Simulation summary

According to r²SCANh, zincblende CaO has a calculated smallest direct gap of 5.062 eV. In the lab, CaO (NaCl structure, Fm-3m) shows a smallest direct gap of 6.88 eV (2 K, at X).
According to rVV10, ordered GeS₀.₅Se₀.₅Te (Pm) has a lowest optical phonon at the zone centre (negative if imaginary) of 39.24 cm⁻¹.
According to r²SCAN, Bi1 O3 Sc1 (Cc) ((100) plane strained biaxially by +3%, remaining dimensions unchanged) has an energy relative to the unstrained cell of 16.38 meV/atom and a mean in-plane stress, positive in tension of 5.883 GPa.
According to r²SCAN, SrRuO3 (I4/mcm) (+2% uniaxial strain along [001]) has a volume of 12.2 Å³/atom. Measurements on unstrained SrRuO3 (Pnma) find a volume of 12.08 Å³/atom (diffraction).
According to PBEsol+DMFT, TaVGa (Imma) has a largest lasting moment of a d shell in the paramagnet of 0.211 μB, a largest instantaneous moment of a d shell of 1.866 μB and a mass enhancement of the quasiparticles of 1.164.
At the HSE06 level, In1 La1 Te2 (R3m) (-2% strain applied along the [112̄0] axis) shows a calculated smallest direct gap of 1.902 eV.
According to r²SCAN, Br4 Cs1 In3 (Cmmm) has a lowest optical phonon at the zone centre (negative if imaginary) of -54.45 cm⁻¹, a mean electronic relative permittivity of 4.397 and a long-wavelength refractive index (mean over directions) of 2.097.
At the v2-sregTM level, Ca5 Se6 Sr1 (C2/m) shows a calculated band gap of 2.27 eV.
According to MS1, Ga1 Ge1 La2 Zn2 (P6̄m2) has a density of states within about 0.2 eV of the Fermi level of 0.947 states/eV per atom.
At the HSE06 level, Ir1 Ni1 Zn1 Zr1 (F4̄3m) shows a calculated band gap of 0.00 eV.
At the HSE06+D3(BJ) level, Pt2 S3 Se3 Ti1 (Cm) shows a calculated smallest direct gap of 0.891 eV and a hole mass (harmonic mean over directions) of 0.646 m_e.
According to PBEsol, Mg2Zn3O5 (Imm2) has a static dielectric constant of 8.1.
According to r²SCAN, Au3 Cu1 Sc1 Sn1 (R3m) has a density of states within about 0.4 eV of the Fermi level of 0.582 states/eV per atom and a highest zone-centre vibration of the computed cell of 248.6 cm⁻¹.
At the PBEsol level, Te1 Zn1 (remark: doubtful) shows a static dielectric constant of 11.5. Experimentally, Te1 Zn1 (F-43m) has a static permittivity of 10.1 (300 K).
According to HSE06, As1 Si1 (I4mm) has a density of states within about 0.2 eV of the Fermi level of 0.174 states/eV per atom and a mean Fermi velocity of 17.43 10⁵ m/s.
According to PET-OMAD-S (machine-learned potential), Ca4GeTe5 (I4) has a volume of 30.4 Å³/atom.
According to HSE06, O2 Rb1 Y1 (P6₃/mmc) (cell parameters taken from CsYO₂) has a calculated smallest direct gap of 4.546 eV.
According to PBEsol, As1 Mn1 Ru2 (Fm3̄m) has an elastic constant C12 of 184.5 GPa, an elastic constant C44 of 110.5 GPa, a largest spin moment on one atom of 3.311 μB, a Poisson's ratio (Hill average) of 0.317, a longitudinal speed of sound in a polycrystal of 6.034 km/s and a transverse speed of sound in a polycrystal of 3.122 km/s.
According to HSE06, Ba1 Cu1 In1 Zn1 (R3m) has a volume of 26.9 Å³/atom.
At the BEEF-vdW level, Cl6 Cs1 V1 (R3̄) shows a volume of 31.1 Å³/atom.
At the PBEsol level, Ba1 Bi2 Mn1 O1 Ti1 (Pmmm) (remark: doubtful: it relaxed to a cell whose proportions differ from the given one's by over 8%) shows a longitudinal speed of sound in a polycrystal of 3.528 km/s, a transverse speed of sound in a polycrystal of 1.860 km/s and an elastic Debye temperature of 218.2 K.
At the r²SCAN level, Ba2 O5 Rb1 Ta1 (Immm) (remark: doubtful) shows a hole mass (harmonic mean over directions) of 3.416 m_e.
According to HSE06, Ag1 Nb1 Ni2 (P4/mmm) has a density of states within about 0.2 eV of the Fermi level of 0.490 states/eV per atom and a mean Fermi velocity of 5.548 10⁵ m/s.
At the SCAN level, ordered Rb₁.₅K₀.₅Se (P4̄m2) shows a calculated smallest direct gap of 2.224 eV.
According to PBEsol, Cu1 In4 S1 Sb4 (R3m) has a formation energy of 0.00 eV/atom.
According to r²SCAN, GeHfN2O (Cm) has a formation energy of -1.33 eV/atom.
According to r²SCAN, Lu2 Se7 Zr2 (Fd3̄m) has a formation energy of -1.51 eV/atom.
According to r²SCAN, Bi2 Ca1 O6 Zr1 (R3̄) has a bulk modulus of 83 GPa.
At the r²SCAN level, O1 Sc1 Se1 (Cmce) shows a lattice constant a of 12.04 Å, a lattice constant b of 5.581 Å, a lattice constant c of 5.534 Å, a density of 4.999 g/cm³, a mean distance to the nearest neighbour of 2.189 Å and a mean distance from Sc to its 4 nearest neighbours of 2.162 Å.
According to r²SCAN, Mg1 O4 Ru1 (Pnc2) ((001) plane strained biaxially by +1.6%, remaining dimensions unchanged) has a mean distance to the nearest neighbour of 1.890 Å, a shortest distance from Mg to its first shell of neighbours of 2.046 Å and a longest distance from Mg to its first shell of neighbours of 2.124 Å.
According to PET-OMat-S (machine-learned potential), Ag3 Te4 V1 (P4̄3m) (+2% (110) biaxial strain) has a volume of 35.0 Å³/atom.
According to r²SCAN, Ba2 Cu1 Ge6 Ir1 (Amm2) has a density of states within about 0.2 eV of the Fermi level of 0.393 states/eV per atom.